## Al4Ga4P3N5 in No. 121
DFT-LDA results
mean atomic volume: 13.6 Å³ per atom

## Ba4ICl7 in Pm
r2SCAN meta-GGA results
mean atomic volume: 31.1 Å³ per atom

## MgAg in C2/m
DFT (PBE) results
mean atomic volume: 18.8 Å³ per atom
experimental value: MgAg (Pm-3m): volume 18.16 Å³/atom (diffraction)

## ordered Si2.5Ge0.5N4 in No. 166
PET-MAD-S 1.6 (machine-learned potential) results
mean atomic volume: 8.5 Å³ per atom